Computed values

DFT (LDA) predicts that 4H-ZnS (P63mc) (+1.2% biaxial strain in the (0001) plane) has a volume of 19.3 Å³ per atom. As measured, unstrained ZnS (4-layer polytype, P63mc) has a volume of 19.81 Å³/atom (diffraction).
MS0 predicts that Bi2Sn2O7 (C2/m) (at 12 GPa) has a volume of 12.4 Å³ per atom.
DFT (r2SCAN) predicts that Zr₂N (I4₁/amd, #141) (biaxially strained by +3% in the (001) plane) has a volume of 17.0 Å³ per atom.
BLYP+D3(BJ) gives Sr₄SiGeO₈ (F222, #22) a volume of 15.8 Å³ per atom.
SevenNet-0 (machine-learned potential) predicts that Mg₂YRu₂ (I4/mmm, #139) has a volume of 20.7 Å³ per atom.
rVV10 gives La4Se3OAt4 (Cm) a volume of 37.4 Å³ per atom.
DFT (r2SCAN) gives K₂TaNbO₆ (Imm2, #44) a volume of 12.8 Å³ per atom.
DFT (r2SCAN) predicts that Ag₄Zr₂Se₃S₃ (Cm, #8) has a volume of 23.1 Å³ per atom.
hybrid DFT (HSE06) gives CaSnC4N4S4 (C2) a volume of 19.1 Å³ per atom.
DFT (r2SCAN) gives BaSrCa₂S₈ (P2, #3) a volume of 25.7 Å³ per atom.
DFT (r2SCAN) gives Zr₅TaAl₃C₃ (Cm, #8) a volume of 16.7 Å³ per atom.
r2SCAN-L predicts that WRuRhPt (Pmmm, #47) has a volume of 14.7 Å³ per atom.
DFT (PBEsol) predicts that Sc₃AlN₄ (C2/m, #12) has a volume of 10.5 Å³ per atom.
DFT (r2SCAN) predicts that Zn₃Ga (R-3m, #166) has a volume of 15.2 Å³ per atom.
PET-MAD-S 1.6 (machine-learned potential) gives MgZnHg4Se4Te2 (Cm) (at 2 GPa) a volume of 28.6 Å³ per atom.
r2SCAN+SOC gives SrLuPt₂Ga₂ (P-3m1, #164) a volume of 21.3 Å³ per atom.
GFN1-xTB (tight binding) predicts that InGa3As4 (Pmm2) (+1% biaxial strain in the (010) plane) has a volume of 24.6 Å³ per atom.
hybrid DFT (HSE06) predicts that BaLaZn4 (P6/mmm) has a volume of 26.3 Å³ per atom.
vdW-DF2 predicts that TiNbRu3Ga (Amm2) (-1.5% uniaxial strain along [001]) has a volume of 15.7 Å³ per atom.
r2SCAN+D3(BJ) gives ZrMoS4 (Pmmn) (+3.6% uniaxial strain along [100]) a volume of 20.2 Å³ per atom.
hybrid DFT (HSE06) predicts that PdSi2 (Pnnm) has a volume of 15.6 Å³ per atom.
DFT (PBEsol) predicts that LaTi2Mn3 (P4/mmm) has a volume of 15.7 Å³ per atom.
DFT (PBEsol) predicts that ZrNb₃N₄ (I4/mmm, #139) has a volume of 10.8 Å³ per atom.
DFT (LDA) predicts that WMoSi₄ (P4/nmm, #129) has a volume of 13.2 Å³ per atom.